Cd2HgZn3Se6 in P3m1, on the lattice of Cd2HgZn3S6
functional: hybrid DFT (HSE06)
nearest-neighbor distance averaged over all atoms: 2.420 angstrom
average distance from the Se site to its 4 nearest neighbors: 2.457 angstrom

monoclinic Au2HgSSe3Sn in Cm, on the lattice of Ag2HgSnSSe3
functional: DFT (PBEsol)
lowest zone-center optical phonon frequency (negative if imaginary): -29.02 cm-1

trigonal S5Se5Sn2Ti3 in P3m1, at 4 GPa
functional: HSE12
remark: doubtful
theoretical min. direct gap: 0.618 eV

In4SOTe4 in Imm2
functional: DFT (PBEsol)
remark: doubtful
m_h* (harmonic average over directions): 0.216 m₀

trigonal ordered In0.5Ga0.5S0.25Te0.75 in P3m1, +3% biaxial strain in the (0001) plane
functional: DFT-LDA
V/N: 30 Å³/atom

VReS3Se in P3m1, on the lattice of WReS3Se
functional: DFT (r2SCAN)
magnetization M: 0.3 μ_B/atom

tetragonal AlSiSr in I4_1md
functional: OFR2
remark: doubtful: it includes the strain energy of another functional's geometry
formation energy from the elements: -0.4 eV atom⁻¹

orthorhombic GaNbO4 in Cmcm
functional: PET-MAD-S 1.6 (machine-learned potential)
remark: without LO-TO splitting
ω_max(Γ): 915 cm-1

orthorhombic CuInTiZn in Pmmm
functional: DFT (PBEsol)
V/N: 16 Å³/atom

rhombohedral ordered GaP0.25As0.25Sb0.5 in R3m, at 3 GPa
functional: hybrid DFT (HSE06)
remark: doubtful
theoretical band gap E_g: 0.2 eV

orthorhombic BaCdCl6Sr in Imm2
functional: DFT (r2SCAN)
V/N: 28 Å³/atom

Sr2ZrTiO6 in C2/m, +0.8% biaxial strain in the (001) plane
functional: DFT (r2SCAN)
static k value: 90

orthorhombic Ga2O5Pb2 in Ima2
functional: DFT (PBEsol)
transverse elastic wave velocity in the polycrystal: 2.205 km s⁻¹
elastic-constant Debye temperature T_D: 309.2 K

tetragonal Cu2PbS4Zn in I-42m
functional: rSCAN
remark: doubtful: it includes the strain energy of another functional's geometry
formation energy from the elements: -0.5 eV atom⁻¹

tetragonal H2I4KTl in I422
functional: DFT-LDA
m_h* (harmonic average over directions): 0.594 m₀

monoclinic GaSiY2 in Pm
functional: BEEF-vdW
N(E) within ~0.4 eV of E_F: 0.651 states/eV per atom
ΔH_mix relative to YGa (Cmcm) and YSi (Cmcm): -15.88 meV atom⁻¹

orthorhombic AgCa6Pt in Amm2
functional: TM
remark: doubtful: it includes the strain energy of another functional's geometry
formation energy from the elements: -0.3 eV atom⁻¹

cubic ordered Zr0.5Ti0.5Fe2 in F-43m
functional: r²SCAN+rVV10
remark: doubtful
magnetization M: 1.2 μ_B/atom

InAlS3 in Cmc21
functional: rVV10
electron effective mass m*: 0.24 m₀

tetragonal Ge3OsSm in I4mm, on the lattice of LaOsGe3
functional: DFT (PBEsol)
magnetization M: 1.1 μ_B/atom

orthorhombic Ru2V in Immm, +0.8% biaxial strain in the (100) plane
functional: DFT (r2SCAN)
N(E) within ~0.2 eV of E_F: 1.290 states/eV per atom
Fermi-surface average of v_F: 3.384 10⁵ m/s
strain energy E_s: 2.249 meV atom⁻¹
average of the two in-plane principal stresses (tension taken as positive): 3.600 GPa

orthorhombic CaCuSe3Y in Cmcm
functional: DFT (r2SCAN)
V/N: 23 Å³/atom

monoclinic C2GePb3 in Cm
functional: DFT (PBEsol)
V/N: 22 Å³/atom

Ta2TiCo9 in P-3m1
functional: PET-MAD-S 1.6 (machine-learned potential)
lowest zone-center optical phonon frequency (negative if imaginary): 110.3 cm-1

GaAl4PAs4 in Imm2, at 1.5 GPa
functional: GFN1-xTB (tight binding)
V/N: 21 Å³/atom

trigonal AgF6KPt in P312
functional: PET-MAD-S 1.6+D3(BJ) (machine-learned potential)
elastic stiffness constant C44: 12.34 GPa
Poisson's ratio (Voigt–Reuss–Hill average): 0.392
v_L (polycrystal): 2.516 km s⁻¹
transverse elastic wave velocity in the polycrystal: 1.061 km s⁻¹
elastic-constant Debye temperature T_D: 137.8 K

rhombohedral AlN in R3m, -1.6% uniaxial strain along [0001]
functional: PET-OMat-S (machine-learned potential)
strain energy E_s: 3.369 meV atom⁻¹
uniaxial stress (tension positive): -6.181 GPa

zinc-blende InSb in F-43m
functional: DFT (r2SCAN)
lattice parameter a: 6.556 angstrom
ρ: 5.576 g/cm^3
nearest-neighbor distance averaged over all atoms: 2.839 angstrom
mean nearest-neighbour (NN) distance of indium for a coordination number of 4: 2.839 angstrom
measured: a = 6.479 Å (cubic), density 5.78 g/cm³ (cubic)

monoclinic ordered Sn0.5Ge0.5 in C2/m
functional: GFN1-xTB (tight binding)
remark: without LO-TO splitting
ω_max(Γ): 262 cm-1

tetragonal AsCaNNi in P4/nmm
functional: DFT (PBEsol)
theoretical band gap E_g: 0.0 eV

hexagonal ordered W0.5Mo0.5Rh3 in P-6m2
functional: DFT (PBEsol)
lowest zone-center optical phonon frequency (negative if imaginary): 116.7 cm-1
ab-plane electron-phonon resistivity at 300 K: 19.31 μΩ-cm
ρ_c (phonon-limited, 300 K): 17.53 μΩ-cm
electron-phonon coupling constant λ: 0.391
electron mean free path at 300 K: 6.666 nm

Al, +3.38% shear strain between [001] and [110]
functional: DFT (r2SCAN)
N(E) within ~0.2 eV of E_F: 0.348 states/eV per atom
Fermi-surface average of v_F: 15.38 10⁵ m/s
ħω_p (directional average): 12.36 eV
(ρλ)_avg over directions: 5.431 10⁻¹⁶ Ω m²
strain energy E_s: 3.294 meV atom⁻¹
τ: 2.271 GPa
measured: unstrained Al (Fm-3m): plasma energy 14.98 eV, product of resistivity and mean free path 7.6 10⁻¹⁶ Ω m² (single crystal, by Fuchs' model, residual resistivity against thickness)